Task: estimate the r²SCAN result for tetragonal Ba₄NiZn (P4/mmm).
Answer: lowest Γ-point phonon frequency excluding acoustic modes (imaginary reported as negative) 19.17 cm^-1

Q: What does HSEsol give for tetragonal CdGa₂O₄ (P4̄2m)?
A: The calculated bandgap is 3.02 eV.
Experiment gives CdGa2O4 (Fd-3m) a band gap of 3.5 eV (powder, diffuse reflectance).

Q: What does PET-OMAD-S (machine-learned potential) give for monoclinic Al₂As₄Ba₂Mg (C2/m)?
A: The atomic volume is 24.9 A^3/atom.

Task: estimate the HSE result for BaSrZn2In2 (P-3m1).
Answer: lowest Γ-point phonon frequency excluding acoustic modes (imaginary reported as negative) 58.95 cm^-1

Task: estimate the r²SCAN result for orthorhombic PdV₅ (Cmmm).
Answer: intrinsic resistivity at 300 K 26.9 μΩ cm

Task: estimate the GGA-PBEsol result for orthorhombic Al₉HfTa₂ (Fmmm).
Answer: lowest Γ-point phonon frequency excluding acoustic modes (imaginary reported as negative) 99.56 cm^-1, λep 0.156 and mean free path of electrons at 300 K 16.22 nm

Q: What does MS2 give for cubic AgPd₄Y (F4̄3m)?
A: The calculated bandgap is 0.00 eV.

Q: What does vdW-DF2 give for cubic BaNaO₆ScW (F4̄3m)?
A: The lowest Γ-point phonon frequency excluding acoustic modes (imaginary reported as negative) is -37.22 cm^-1.